Calculated properties

Calculations on the (110) surface of Sr2Pd3 [Cmce] (9.7 Å film) with r2SCAN+D3(BJ)-ATM yield an electronic density of states near the Fermi level (within about 0.2 eV) of 0.362 states/eV per atom.
In the lab, CrB2 (P6/mmm) shows an ordered moment of 0.5 μB (for Cr, in a cycloidal order, by neutron scattering, on a very thin sample). Calculations on AlB2-type CrB₂ [P6/mmm] with DFT-LDA yield an electronic density of states near the Fermi level (within about 0.2 eV) of 0.874 states/eV per atom, a ⟨v_F⟩ of 2.776 10⁵ m/s, a spin polarization P close to the Fermi level of 41.66 % and a highest spin moment of any atom of 0.349 μ_B.
With HISS, we obtain for the (110) surface of Ti2Te [I4/mmm] (12.3 Å film) an electronic density of states near the Fermi level (within about 0.2 eV) of 0.484 states/eV per atom.
With HSE, we obtain for the (110) face of Au₂AgAl [P4/mmm] (slab thickness = 8.7 Å) (remark: doubtful) an electronic density of states near the Fermi level (within about 0.2 eV) of 0.285 states/eV per atom.
With r²SCAN, we obtain for the (112̄0) face of Sr₆Rh₂Ag [P3̄1m] (slab thickness = 3.7 Å) an electronic density of states near the Fermi level (within about 0.2 eV) of 0.764 states/eV per atom.
Calculations on the (101̄0) face of SrPd₂In [P6₃/mmc] (slab thickness = 11.9 Å) with DFT-LDA yield an electronic density of states near the Fermi level (within about 0.2 eV) of 0.467 states/eV per atom.
Calculations on InVSe₂ [P6̄m2] with DFT-LDA yield an electronic density of states near the Fermi level (within about 0.2 eV) of 0.576 states/eV per atom and a ⟨v_F⟩ of 3.333 10⁵ m/s.
Calculations on VMo₂ [C2/m] with r2SCAN+rVV10 yield an electronic density of states near the Fermi level (within about 0.2 eV) of 0.523 states/eV per atom.
Calculations on a (110) film of IrRh4 (about 8 Å thick ({210} on the underlying cubic axes), with Pt for the outermost Rh) with HSE12s yield an electronic density of states near the Fermi level (within about 0.2 eV) of 0.987 states/eV per atom.
Calculations on the (110) surface of Ti4AuIn3 [P4/mmm] (4.2 Å film) with HSE yield an electronic density of states near the Fermi level (within about 0.2 eV) of 0.869 states/eV per atom.
With HSE, we obtain for the (110) face of La₄Pd₂Sn₅ [C2/m] (slab thickness = 12.9 Å) an electronic density of states near the Fermi level (within about 0.2 eV) of 0.475 states/eV per atom.
With DFT-LDA, we obtain for Ta₂VMo₃ [P4/mmm] an electronic density of states near the Fermi level (within about 0.2 eV) of 0.694 states/eV per atom.